{"formula": "Y3AsSe2", "sg": "Immm", "xc": "r2SCAN", "bulk modulus [GPa]": 82}
{"formula": "ordered Mg0.125Cd0.875Se", "sg": "No. 216", "xc": "a fit to the RPA's screening (on r2SCAN's bands)", "screening wavenumber [Å⁻¹]": 1.17}
{"formula": "Ca3TmRh8", "sg": "No. 160", "xc": "r2SCAN", "remark": "4f levels left out", "calculated VBM–CBM gap [eV]": 0.0}
{"formula": "Zn2BeO3", "sg": "No. 36", "xc": "r2SCANh", "mean atomic volume [Å^3/atom]": 10}
{"formula": "SrY2Se4", "sg": "No. 62", "xc": "r2SCAN+rVV10", "mean atomic volume [Å^3/atom]": 28}
{"formula": "BaMnF4", "sg": "Cmc21", "xc": "r2SCAN+U", "shear modulus μ [GPa]": 24, "E [GPa]": 62}
{"formula": "FeCo2(103) slab", "sg": "No. 123", "xc": "r2SCAN", "surface energy per unit area [J/m2]": 2.6}
{"formula": "MnBr2", "sg": "No. 164", "xc": "r2SCAN+U+rVV10, quasi-harmonic to first order", "orientation-averaged CLTE at room temperature calculated with r²SCAN+U [10⁻⁶/K]": 22.9, "average Grüneisen parameter at room temperature (r2SCAN+U)": 0.86, "isochoric thermal pressure coefficient γ_V at room temperature from r2SCAN with a Hubbard U correction [MPa/K]": 1.27}
{"formula": "SrCuScTe3", "sg": "No. 63", "xc": "r2SCAN", "crystal density [g/cm3]": 5.71, "E_hull (compound itself excluded from the hull) [meV/atom]": -3, "cohesive energy [eV per atom]": 4.06}
{"formula": "LaMgNi2Ge2", "sg": "No. 164", "xc": "isotropic Eliashberg theory in r2SCAN", "r2SCAN-based critical temperature within the isotropic Migdal–Eliashberg formalism [K]": 6.7}
{"formula": "Au2SiF8", "sg": "No. 2", "xc": "r2SCAN+rVV10", "crystal density [g/cm3]": 6.66, "E_hull (compound itself excluded from the hull) [meV/atom]": 52, "cohesive energy [eV per atom]": 3.84}
{"formula": "cubic SrSnO3", "sg": "Pm-3m", "xc": "r2SCAN", "conduction-band density of states effective mass [m₀]": 0.23, "density of states effective mass of holes m_dh [m₀]": 5.44, "minimum energy separation to the next conduction band for states near the CBM [eV]": 3.60, "m*_e along the lightest axis [m₀]": 0.23, "m*_e along the heaviest axis [m₀]": 0.23, "splitting between the spin-up and spin-down conduction band minima [eV]": 0.00}
{"formula": "Mg2Co5B4", "sg": "No. 55", "xc": "r2SCAN", "mean atomic volume [Å^3/atom]": 9}
{"formula": "K4Hf5O12(10-12) slab", "sg": "No. 164", "xc": "r2SCAN", "surface energy per unit area [J/m2]": 1.1}
{"formula": "wurtzite-stannite Cu2CdGeS4", "xc": "r2SCAN", "remark": "without LO-TO splitting", "top zone-centre optical mode [cm^-1]": 388, "measured": "highest zone-centre phonon 388 cm⁻¹ (powder, 295 K, micro-Raman)"}
{"formula": "Sc2MoO6", "sg": "No. 150", "xc": "r2SCAN+U", "shear modulus μ [GPa]": 71, "E [GPa]": 187}
{"formula": "HfTiC2", "sg": "R-3m", "xc": "r2SCAN+rVV10", "crystal density [g/cm3]": 9.22, "E_hull (compound itself excluded from the hull) [meV/atom]": 46, "cohesive energy [eV per atom]": 7.78, "DOS at the Fermi level [per eV per atom]": 0.12}
{"formula": "YNb2O6(20-1) slab", "sg": "No. 12", "xc": "r2SCAN+rVV10", "vacuum work function [eV]": 3.6}
{"formula": "BiTeSe", "sg": "No. 12", "xc": "r2SCAN+rVV10", "mean atomic volume [Å^3/atom]": 31}
{"formula": "InAlO3", "sg": "No. 148", "xc": "r2SCAN", "calculated E_g^dir [eV]": 3.54}
{"formula": "DyWB4", "sg": "Pbam", "xc": "r2SCAN", "remark": "4f moments left out", "net spin moment [Bohr magnetons per atom]": 0.0}
{"formula": "Ag2HgGeTe3Se", "sg": "No. 8", "xc": "HSE06", "calculated VBM–CBM gap [eV]": 0.3}
{"formula": "RaCa2Y6O12", "sg": "No. 174", "xc": "r2SCAN", "crystal density [g/cm3]": 5.56, "E_hull (compound itself excluded from the hull) [meV/atom]": 35, "cohesive energy [eV per atom]": 6.66}
{"formula": "Pd7Au4Cd", "sg": "No. 2", "xc": "r2SCAN", "shear modulus μ [GPa]": 47, "E [GPa]": 128}